Simulation summary

Q: What does PBE+D3(BJ) give for W3MoSe8 (P-6m2, No. 187) (pressure: 8 GPa)?
A: The calculated smallest valence-to-conduction band gap at the same k-point is 1.337 eV.

Q: What does hybrid DFT (HSE06) give for GeSn2N4 (P21/m, No. 11)?
A: The calculated smallest valence-to-conduction band gap at the same k-point is 1.647 eV.

Q: What does HSE06@PBE give for MgCdS2 (R-3m, No. 166)?
A: The calculated smallest valence-to-conduction band gap at the same k-point is 2.591 eV.

Q: What does GW (G0W0 from PBEsol) give for Mg2CdZnO4 (P3m1)?
A: The calculated smallest valence-to-conduction band gap at the same k-point is 2.162 eV.

Task: estimate the r²SCANh result for Na3PaF8 (I4/mmm, No. 139) (-1.2% uniaxial strain parallel to [001]).
Answer: calculated smallest valence-to-conduction band gap at the same k-point 6.102 eV

Q: What does HSE06@PBE give for KLiTa2O6 (R32, No. 155) (pressure: 4.5 GPa)?
A: The calculated smallest valence-to-conduction band gap at the same k-point is 4.519 eV.

Q: What does DFT-PBEsol give for KSbO3 (Pnma, No. 62) (-1.2% equibiaxial strain in (100)) (remark: doubtful: the gap is so narrow that the bands may be crossed or inverted)?
A: The calculated smallest valence-to-conduction band gap at the same k-point is 0.111 eV.

Q: What does HSE06@PBE give for InGaN2 (P3m1, No. 156)?
A: The calculated smallest valence-to-conduction band gap at the same k-point is 1.474 eV.
In experiments on In0.5Ga0.5N (alloy, wurtzite, P63mc), the band gap is 1.75 eV (film, 295 K, optical absorption).

Task: estimate the revPBE result for Bi2O2Se (I4/mmm, No. 139) (+4.5% [100]/[001] shear strain).
Answer: calculated smallest valence-to-conduction band gap at the same k-point 1.323 eV

Q: What does GW (G0W0 from PBE) give for B1 MgS?
A: The calculated smallest valence-to-conduction band gap at the same k-point is 5.060 eV.

Q: What does DFT (LDA) give for SnGe3Se3Te (Pm) (+5.4% shear strain between [100] and [010])?
A: The calculated smallest valence-to-conduction band gap at the same k-point is 0.439 eV.

Q: What does HSE06@PBE give for Y3CF5 (P-62m, No. 189) (pressure: 6 GPa)?
A: The calculated smallest valence-to-conduction band gap at the same k-point is 1.995 eV.